Task: estimate the HISS result for ordered Ga0.6Al0.4P0.4Sb0.6 (R3m) (+6.75% shear deformation between [11-20] and [1-100]).
Answer: theoretical band gap 0.45 eV

Q: What does HISS give for delta-WN (P-6m2) (+1.5% shear strain between [0001] and [1-100])?
A: The theoretical band gap is 0.00 eV.

Q: What does rSCAN give for PdB (palladium boride) (P4/nmm)?
A: The theoretical band gap is 0.00 eV.

Task: estimate the HSE06 result for BeAg2SiS4 (I-4).
Answer: theoretical band gap 3.42 eV

Q: What does HSE06 give for ordered AgCuAl3.5In0.5 (Fmm2)?
A: The theoretical band gap is 0.00 eV.

Q: What does PBEsol+U give for MgLa2VO6 (magnesium lanthanum vanadium oxide) (R-3)?
A: The theoretical band gap is 1.55 eV.

Q: What does HSE06 give for Ag3Al (Cmmm)?
A: The theoretical band gap is 0.00 eV.

Q: What does DD-RSH-CAM give for CaCdAg4S4 (calcium cadmium silver sulfide) (C2/m)?
A: The theoretical band gap is 1.10 eV.

Task: estimate the PBEsol result for Ti3MoC3N (Amm2).
Answer: theoretical band gap 0.00 eV

Task: estimate the r2SCAN result for RbCu3TeSe (P3m1).
Answer: theoretical band gap 1.28 eV

Task: estimate the PBEsol result for Ti3Ru (Pm-3n).
Answer: theoretical band gap 0.00 eV

Task: estimate the WC result for Cs2NaRhCl6 (Fm-3m).
Answer: theoretical band gap 1.22 eV

Measurements on unstrained AgGaSe2 (I-42d) find a band gap of 1.83 eV.
Task: estimate the DD-r2SCANH result for chalcopyrite AgGaSe2 (I-42d) (+2.4% uniaxial strain along [110], other dimensions held).
Answer: theoretical band gap 1.51 eV

Q: What does M08-HX give for Zn5NiO6 (C2/m) (+3% shear strain between [100] and [010])?
A: The theoretical band gap is 6.78 eV.

Q: What does HSE06 give for intermetallic TiCoAgCu (P4mm) (at a pressure of 2 GPa)?
A: The theoretical band gap is 0.00 eV.

Q: What does LDA give for AuAlTe2 (gold aluminum telluride) (I-42d)?
A: The theoretical band gap is 0.29 eV.